Simulation summary

According to PBEsol, GaAlAsSb (space group R3m) has a formation energy from the elements of -0.23 eV/atom.

At the PET-MAD-S 1.6 (machine-learned potential) level, L10 CuAu shows a formation energy from the elements of -0.05 eV/atom. When it is measured, the formation enthalpy is -0.0932 eV per atom (at 320 K, by liquid tin solution calorimetry).

At the PET-MAD-S 1.6 (machine-learned potential) level, ordered Hf0.5Zr0.25Ti0.25N (space group Cmmm) shows a formation energy from the elements of -1.94 eV/atom.

At the MACE-MPA-0 (machine-learned potential) level, TiWC2 (space group R-3m) shows a formation energy from the elements of -0.48 eV/atom.

At the PBEsol level, Pd2Si (space group P-62m) shows a formation energy from the elements of -0.75 eV/atom. As measured, Pd2Si (P-62m) has a formation enthalpy of -240.2 kJ/mol.

At the PBE+D3 level, hexagonal GaTe (space group P6_3/mmc) (remark: doubtful: it includes the strain energy of another functional's geometry) shows a formation energy from the elements of -0.36 eV/atom. Experimentally, GaTe (C2/m) has a formation enthalpy of -78 kJ/mol (298 K, calorimetry).

At the LDA level, CuPt-ordered In0.5Al0.5P (remark: doubtful: it includes the strain energy of another functional's geometry) shows a formation energy from the elements of -0.39 eV/atom.

According to LAK, W2MoO9 (space group P-3m1) (remark: doubtful: it includes the strain energy of another functional's geometry) has a formation energy from the elements of -2.24 eV/atom.